Simulation summary

crystal, symmetry, experimental value, theory, result
TaVCo, Amm2, -, r2SCAN, shear modulus 84 GPa; modulus of elasticity in tension 222 GPa
Hf3TiC4, Pm-3m, -, r2SCAN, ρ_calc 10.94 g cm⁻³; energy above the convex hull of competing phases 49 meV per atom; E_coh 7.82 eV atom⁻¹; density of states at the Fermi level 0.12 per eV per atom
BaPd2Zn2, I4/mmm, -, r2SCAN, B0 69 GPa
CF4, C2/c, volume = 13.28 Å³/atom (diffraction), r2SCAN+rVV10, volume 11.9 Å³/atom
Ge2SiS6, Ibam, -, r2SCAN+rVV10, heat of formation -0.47 eV atom⁻¹
Pd2Sn, Pnma, -, r2SCAN, B0 144 GPa
PdIn31Sb32, P-43m, -, r2SCAN+rVV10, volume 34.4 Å³/atom
Zn(N3)2, C2, -, r2SCAN, B0 20 GPa